Simulation summary

According to SevenNet-l3i5 (machine-learned potential), EuSiCO in P3m1 (remark: without LO-TO splitting) has a maximum zone-center phonon frequency (no LO-TO splitting) of 1000 cm^-1.
At the DFT (PBEsol) level, Si2CGe in P3m1, No. 156 (-3.6% [0001] uniaxial strain) shows a lowest zone-center optical phonon frequency (negative if imaginary) of 79.57 cm^-1.
At the EAM (force field) level, Ag2CuAl in P4/mmm, No. 123 (pressurized to 8 GPa) (remark: without LO-TO splitting) shows a maximum zone-center phonon frequency (no LO-TO splitting) of 301 cm^-1.
At the DFT (PBEsol) level, Mg3CTe in Pm-3m, No. 221 (biaxially strained by +1.6% in the (001) plane) shows a density of 3.892 g/cm3, an average nearest-neighbor distance of 2.422 Å, a smallest first-neighbour distance of tellurium of 3.164 Å, a largest Te–ligand distance in the first coordination shell of 3.204 Å and a lattice strain perpendicular to the (001) planes of -0.968 %.
According to DFT (PBE), B2 LaMg (under biaxial strain of +1% in the (110) plane, other dimensions fixed) has a lowest zone-center optical phonon frequency (negative if imaginary) of 185.0 cm^-1.
At the DFT (r2SCAN) level, SnHfO4 in Cmmm, No. 65 shows a cell volume per atom of 12.3 A^3/atom.
According to PET-MAD-S 1.6+D3(BJ) (machine-learned potential), Al4TeSe2S in P3m1, No. 156 has a cell volume per atom of 25.7 A^3/atom.
At the DFT (PBE) level, Ga4PN3 in P-43m, No. 215 shows a lowest zone-center optical phonon frequency (negative if imaginary) of 148.4 cm^-1.
At the DFT (r2SCAN) level, Y4AsPSe3 in P-6m2, No. 187 shows a heat of formation of -1.66 eV per atom.
At the DFT (PBEsol) level, Fe2Pt3PdNi2 in Pmm2, No. 25 (-0.8% [001] uniaxial strain) shows a cell volume per atom of 13.1 A^3/atom.
At the DFT (PBE) level, fcc titanium (biaxially strained by +1.5% in the (110) plane) shows a cell volume per atom of 17.6 A^3/atom. In experiments on unstrained Ti (P63/mmc), the volume is 17.66 Å³/atom (diffraction).
According to EAM (force field), Pb in Fm-3m has a bulk modulus of 45 GPa. Experiment gives it a bulk modulus of 41 GPa.